Computed values

| Crystal | Symmetry | Case | Functional | Remark | Result | measured |
|---|---|---|---|---|---|---|
| w-AlN | - | at 3 gigapascals | PET-OMAD-S (machine-learned potential) | - | isotropic average of the lattice thermal conductivity tensor at room temperature 328.1 W/m·K; κph(300 K) perpendicular to the c axis 341.5 W/m·K; c-axis κ_lat at room temperature 301.3 W/m·K; mean κ_lat of the monoisotopic crystal at room temperature 328.5 W/m·K | AlN (2H, P63mc) at ambient pressure: thermal conductivity = 285 W/(m K); AlN (P63mc) at ambient pressure: thermal conductivity = 170 W/(m K) (manufacturer's data), thermal conductivity = 285 W/(m K) (300 K) |
| C15 LaPt2 | - | - | PET-MAD-S 1.6 (machine-learned potential) | - | incompressibility 128 GPa | - |
| Ag2PtCl6 | Fm-3m | - | PET-OMat-S (machine-learned potential) | - | volume per atom 24.1 Å³/atom | - |
| Ni3Sn-type ZrNi3 | - | - | GGA-PBEsol | - | DOS near EF (about ±0.2 eV) 0.263 states/eV per atom | - |
| Na | Im-3m | - | GGA-PBE | - | DOS near EF (about ±0.2 eV) 0.463 states/eV per atom; mean Fermi velocity ⟨vF⟩ 10.68 10⁵ m/s; G_VRH 2.68 GPa; E_VRH 7.21 GPa; elastic stiffness constant C11 8.59 GPa; elastic stiffness constant C12 7.23 GPa | shear modulus = 2.53 GPa, Young's modulus = 6.8 GPa (bcc), C11 = 7.6 GPa, C12 = 6.1 GPa (bcc, single crystal, 298 K) |
| half-Heusler TiNiSi | - | +1.2% uniaxial strain parallel to [001] | GGA-PBEsol | - | volume per atom 14.1 Å³/atom | unstrained TiNiSi (Pnma): volume = 13.19 Å³/atom (diffraction) |
| hexagonal Nb2CSi | P-6m2 | - | GGA-PBEsol | without LO-TO splitting | highest phonon wavenumber at q = 0 (without LO–TO splitting) 636 1/cm | - |
| vacancy-ordered double perovskite Cs2SnBr6 | - | - | r²SCAN | - | ΔHf -1.57 eV per atom | - |
| Al2PAs | P-4m2 | +4.5% biaxial strain in the (001) plane | GGA-PBEsol | - | volume per atom 22.5 Å³/atom | - |
| vacancy-ordered double perovskite Rb2SnCl6 | - | at 1 gigapascals | r²SCAN | - | theoretical minimum direct band gap 2.974 eV | Rb2SnCl6 (Fm-3m) at ambient pressure: optical gap = 4.42 eV (powder, diffuse reflectance) |
| cubic perovskite CsCdF3 | Pm-3m | +2% biaxial strain in the (001) plane | r²SCAN | - | volume per atom 18.6 Å³/atom | - |
| beta-Sn | I4_1/amd | - | GGA-PBEsol | without LO-TO splitting | highest phonon wavenumber at q = 0 (without LO–TO splitting) 132 1/cm | highest zone-centre phonon = 125.1 cm⁻¹ (beta-Sn, body-centred tetragonal, 300 K, Raman scattering) |
| alpha-Ta2C | P-3m1 | +3% uniaxial strain along [0001], other dimensions held | r²SCAN | - | electrical resistivity at 300 K 16.9 μΩ·cm | unstrained Ta2C (P-3m1): resistivity = 49 μΩ cm (293 K) |
| rhombohedral ordered Sc0.5Al0.5N | R3m | - | GGA-PBEsol | - | me* 1.79 m_0 | - |
| hexagonal KZnAs | P6_3/mmc | uniaxially strained by +1.5% along [0001], zero transverse strain | HSE06@PBE | - | theoretical energy band gap 1.16 eV | - |
| L12 AlCu3 | - | - | r²SCAN | - | DOS near EF (about ±0.4 eV) 0.284 states/eV per atom | - |